- Ag2Cu2Al (R3m), (11-20) surface, 8.4 Å film: DFT-PBE (remark: doubtful) DOS near EF (about ±0.2 eV) 0.348 states/eV per atom
- rhombohedral molybdenum disulfide: SevenNet-0+D3(BJ) (machine-learned potential) atomic volume 17.1 Å³/atom; vs expt.: volume 17.61 Å³/atom (diffraction)